Computed values

compound & space group & theory & result & experimental value \\
\hline
lithium lead oxide Li2PbO3 & C2/c & HSE06 & calculated direct band gap 2.48 eV; calculated energy gap including spin-orbit interaction 2.28 eV & - \\
AsCa2I & R-3m & r2SCAN & calculated direct band gap 2.19 eV & - \\
beryllium indium selenide BeIn2Se4 & I-42m & HSE06 & calculated direct band gap 1.96 eV; calculated energy gap including spin-orbit interaction 1.81 eV & - \\
Mg3O6Te & R-3 & HSE06 & calculated direct band gap 5.45 eV; ρ_calc 4.48 g cm⁻³; energy above the lowest-energy combination of other phases -54 meV per atom & density = 4.47 g/cm³ (rhombohedral Mg3O6Te type, X-ray density) \\
Ge3Si & P-4m2 & HSE06 & calculated direct band gap 1.17 eV & - \\
silver indium gallium selenide Ag2InGaSe4 & I-4 & HSE06 & calculated direct band gap 1.18 eV; calculated energy gap including spin-orbit interaction 1.12 eV & AgGa0.5In0.5Se2 (alloy, I-42d): band gap = 1.4 eV (optical transmission edge) \\
AlCdSbSe & R3m & HSE06 & calculated direct band gap 1.26 eV; calculated energy gap including spin-orbit interaction 1.05 eV & - \\
GeRb2Te5 & I4/mcm & HSE06 & calculated direct band gap 0.76 eV; calculated energy gap including spin-orbit interaction 0.70 eV & - \\